Simulation summary

Calculations on WCu (Cmme, no. 67) with LDA yield a mean nearest-neighbour distance of 2.491 Å, an a-axis lattice constant of 3.258 Å, a unit cell dimension b of 4.103 Å, a unit cell dimension c of 7.995 Å and an average distance from the Cu site to its 14 nearest neighbors of 2.722 Å.
Calculations on SrBaTi2O6 (P4/mmm, no. 123) (under biaxial strain of +1% in the (001) plane) with rigid-ion Morse (force field) yield a strain energy per atom of 1.761 meV per atom and a half-trace of the in-plane stress tensor (compression negative) of 2.228 GPa.
With r²SCAN, we obtain for CsTiOSe (Pmm2, no. 25) an electronic density of states near the Fermi level (within about 0.2 eV) of 0.159 states/eV per atom, a mean magnitude of the group velocity on the Fermi surface of 1.583 10⁵ m/s, an electron spin polarization in an energy window around EF of 84.91 % and a highest spin magnetic moment among all atomic sites of 0.837 μ_B.
With PBEsol, we obtain for HgMgSeTe (R3m, no. 160) a calculated density of 5.878 g/cm^3, a mean nearest-neighbour distance of 2.677 Å, an a-axis lattice constant of 4.437 Å, a unit cell dimension c of 21.45 Å and an average distance from the Mg site to its 4 nearest neighbors of 2.676 Å.
With PBE, we obtain for Ta2O5 (tantalum pentoxide) (Cmmm, no. 65) (uniaxially strained by +3% along [001]) a strain energy per atom of 24.51 meV per atom and a uniaxial tensile stress (negative in compression) of 18.28 GPa.
Calculations on HfGeZrTiO8 (I-4) with GLLB-SC yield a calculated Eg of 5.6 eV.
Calculations on alpha-sodium hydroxide with PBE yield a volume per atom of 11 Å^3/atom. When NaOH (P21/m) is measured, the volume is 10.98 Å³/atom (diffraction).
With PBEsol, we obtain for ScInAlN3 (P3m1, no. 156) an incompressibility of 213 GPa.
Calculations on Li4CuCoO4 (P2/m, no. 10) (under biaxial strain of -0.5% in the (001) plane) with RPBE yield a highest spin magnetic moment among all atomic sites of 1.045 μ_B.
Calculations on Sc2BiAlO6 (R3, no. 146) (with the lattice vectors of Sc2InAlO6) with LDA yield a harmonic average of the effective mass of holes over crystal directions of 1.589 m_e.
With MACE-MPA-0 (machine-learned potential), we obtain for cubic germanium monosulfide (Fm-3m, no. 225) (remark: doubtful: it includes the strain energy of another functional's geometry) a ΔHf of -0.2 eV/atom. In experiments on GeS (orthorhombic, Pnma), the formation enthalpy is -69 kJ/mol, or -0.358 eV/atom.
With r²SCAN+D3(BJ), we obtain for Cu2AuIn (F-43m, no. 216) (at a pressure of 4 GPa) an electronic density of states near the Fermi level (within about 0.2 eV) of 0.245 states/eV per atom and a mean magnitude of the group velocity on the Fermi surface of 13.63 10⁵ m/s.
With r²SCAN, we obtain for Ga2AlAs2Sb (P3m1, no. 156) a C33 of 137.2 GPa, a C44 of 36.34 GPa, a Poisson's ratio (Hill) of 0.241, an empirical-model Hv of 6.218 GPa, a longitudinal sound velocity vl (polycrystalline) of 4.971 km s⁻¹ and a transverse wave speed cT in a polycrystalline solid of 2.904 km s⁻¹.
With PBE, we obtain for Mn6CdGaC2 (P4/mmm, no. 123) a calculated density of 7.562 g/cm^3, a mean nearest-neighbour distance of 2.096 Å, an a-axis lattice constant of 3.875 Å, a unit cell dimension c of 7.836 Å and an average distance from the Cd site to its 12 nearest neighbors of 2.842 Å.
With PBEsol, we obtain for polydymite (trinickel tetrasulfide) (under biaxial strain of -2.4% in the (001) plane) a calculated density of 5.137 g/cm^3, a mean nearest-neighbour distance of 2.160 Å, a min. Ni–1NN distance of 2.134 Å, a distance from Ni to its farthest first-shell neighbor of 2.259 Å and an out-of-plane strain ε⊥ for the (001) orientation of 2.447 %. Experiment gives unstrained Ni3S4 (Fd-3m) a density of 4.7458 g/cm³ (300 K).
With r²SCAN, we obtain for Pt2SbAs (P-6m2, no. 187) (under biaxial strain of -1% in the (0001) plane) (remark: doubtful: the average over energy may be far from the value at the Fermi level itself, and can even change the other way) an electronic density of states near the Fermi level (within about 0.2 eV) of 0.468 states/eV per atom.